Simulation summary

LaAsO3 in R3m, No. 160 | SevenNet-0+D3(BJ) (machine-learned potential) | formation energy per atom -2.41 eV atom⁻¹
AgCuCdSiTe4 in I-4 | DFT (PBEsol) | formation energy per atom -0.12 eV atom⁻¹
MgAs2O6 in P-31m | DFT-LDA | formation energy per atom -1.84 eV atom⁻¹
Rb4HgSb2 in R-3m, No. 166 | WC (remark: doubtful: it includes the strain energy of another functional's geometry) | formation energy per atom -0.43 eV atom⁻¹
TaMo5 in Cmmm, No. 65 | optB88-vdW | formation energy per atom -0.09 eV atom⁻¹
NbNi2 in Immm | PET-OMat-S (machine-learned potential) | formation energy per atom -0.23 eV atom⁻¹
RaSnF6 in R-3, No. 148 | vdW-DF-cx | formation energy per atom -3.14 eV atom⁻¹
HgMg3S2Se2 in Pmm2, No. 25 | DFT (r2SCAN) | formation energy per atom -1.22 eV atom⁻¹
VMn2 in I4/mmm, No. 139 | BEEF-vdW | formation energy per atom -0.10 eV atom⁻¹
HfNb2Mo3N6 in P312, No. 149 | hybrid DFT (HSE06) | formation energy per atom -0.79 eV atom⁻¹
TiVS2Te2 in P-6m2, No. 187 | hybrid DFT (HSE06) (remark: doubtful: it includes the strain energy of another functional's geometry) | formation energy per atom -0.86 eV atom⁻¹
ordered GaSe0.25S0.75 in Cm, No. 8 | SCAN+rVV10 | formation energy per atom -0.72 eV atom⁻¹
Nb6CN2 in P-31m | hybrid DFT (HSE06) | formation energy per atom -0.93 eV atom⁻¹
ZnSnSbP in Cc, No. 9 | hybrid DFT (HSE06) | formation energy per atom -0.17 eV atom⁻¹
Nb4Mo3Ir in Pmmm, No. 47 | DFT (PBEsol) | formation energy per atom -0.23 eV atom⁻¹
CaPdRhP2 in I-4m2, No. 119 | DFT-LDA | formation energy per atom -0.96 eV atom⁻¹
Ba2MgSi in Amm2, No. 38 | DFT (r2SCAN) | formation energy per atom -0.25 eV atom⁻¹
In4N3As in Pmm2 | DFT (r2SCAN) | formation energy per atom -0.03 eV atom⁻¹
NaSnP in P63mc | r2SCAN+D3(BJ) | formation energy per atom -0.41 eV atom⁻¹
Rb3SeF in Pm-3m, No. 221 | SevenNet-l3i5 (machine-learned potential) | formation energy per atom -1.66 eV atom⁻¹
ordered ZnS0.4Te0.6 in I-4m2, No. 119 | PET-OMAD-S (machine-learned potential) | formation energy per atom -0.53 eV atom⁻¹
Ga4As2BiP in I-4 | DFT (PBEsol) | formation energy per atom -0.20 eV atom⁻¹
defect chalcopyrite ZnAl2Se4 | hybrid DFT (HSE06) (remark: doubtful: it includes the strain energy of another functional's geometry) | formation energy per atom -0.99 eV atom⁻¹
Ba2Ca2Ag4As3P in Cm | PET-MAD-S 1.6 (machine-learned potential) | formation energy per atom -0.91 eV atom⁻¹
LaGa2Sb in P4/mmm, No. 123 | rev-vdW-DF2 | formation energy per atom -0.62 eV atom⁻¹
Cs3ZnF6 in P-1 | vdW-DF3-opt1 | formation energy per atom -2.53 eV atom⁻¹
CsAlF4 in P4/mmm, No. 123 | BEEF-vdW | formation energy per atom -3.47 eV atom⁻¹
SrSi2 in P63/mmc | AM05 (remark: doubtful: it includes the strain energy of another functional's geometry) | formation energy per atom -0.42 eV atom⁻¹ [experiment: SrSi2 (I41/amd): formation enthalpy -120.9 kJ/mol (298 K, Knudsen effusion mass spectrometry and weight loss)]
CsGaS2 in I4/mcm, No. 140 | DFT (r2SCAN) | formation energy per atom -1.16 eV atom⁻¹
half-Heusler NaCdAs | MACE-MPA-0 (machine-learned potential) | formation energy per atom -0.36 eV atom⁻¹
Ti3RePd2 in P4/mmm, No. 123 | DFT-LDA | formation energy per atom -0.55 eV atom⁻¹
In4NP2Sb in P-4m2, No. 115 | DFT-LDA | formation energy per atom -0.04 eV atom⁻¹